{"compound": "orthorhombic GeSiO4", "space_group": "Cmmm", "method": "r²SCAN", "computed energy gap [eV]": 4.06}
{"compound": "orthorhombic Al3P2As", "space_group": "Imm2", "method": "LAK", "computed energy gap [eV]": 2.23}
{"compound": "monoclinic Ge3Sn2SiN8", "space_group": "Pm", "system": "+1% uniaxial strain parallel to [100]", "method": "PBEsol+D3(BJ)", "computed energy gap [eV]": 1.47}
{"compound": "trigonal SnTiS2Se2", "space_group": "P3m1", "system": "ε_biax = +0.5% in the (0001) plane", "method": "rVV10", "computed energy gap [eV]": 0.15}
{"compound": "trigonal MgZn3O4", "space_group": "P3m1", "system": "ε_biax = -2% in the (0001) plane", "method": "GW (G₀W₀@PBEsol)", "computed energy gap [eV]": 2.48, "lab value": "Mg0.25Zn0.75O (alloy, wurtzite, P63mc): band gap 3.8 eV (film, 300 K, optical absorption)"}
{"compound": "cadmoselite (cadmium selenide)", "method": "r²SCAN", "computed energy gap [eV]": 1.09, "lab value": "band gap 1.7 eV (hexagonal)"}
{"compound": "trigonal InGaN2", "space_group": "P3m1", "method": "GW (G₀W₀@LDA)", "computed energy gap [eV]": 0.82, "lab value": "In0.5Ga0.5N (alloy, wurtzite, P63mc): band gap 1.75 eV (film, 295 K, optical absorption)"}
{"compound": "GeInSbTe4", "system": "atomically thin sheet", "method": "GGA-PBE", "computed energy gap [eV]": 0.15}
{"compound": "pyrite-type ruthenium dioxide", "method": "rVV10", "computed energy gap [eV]": 0.00, "lab value": "RuO2 (phase not stated): band gap 0 eV (metallic, no gap)"}
{"compound": "cubic HgFeAl4O8", "space_group": "F-43m", "method": "GGA-PBE", "computed energy gap [eV]": 0.00}
{"compound": "LiOH", "space_group": "P4/nmm", "system": "-2% biaxial strain in the (001) plane", "method": "HSE06@PBE", "computed energy gap [eV]": 6.34}
{"compound": "cubic Cs2CuInI6", "space_group": "Fm-3m", "method": "HSE", "computed energy gap [eV]": 0.00}
{"compound": "hexagonal Pd3Ni3GeSi2", "space_group": "P-6", "system": "ε_biax = +0.5% in the (0001) plane", "method": "PBE+rVV10L", "computed energy gap [eV]": 0.00}
{"compound": "trigonal InGa5P6", "space_group": "P3m1", "method": "SCAN", "computed energy gap [eV]": 1.21}
{"compound": "tetragonal zirconium germanate", "space_group": "I4_1/a", "method": "HSE06@PBE", "computed energy gap [eV]": 5.98}
{"compound": "orthorhombic In2SeS", "space_group": "Pmn2_1", "method": "r2SCAN+D3(BJ)", "computed energy gap [eV]": 0.93}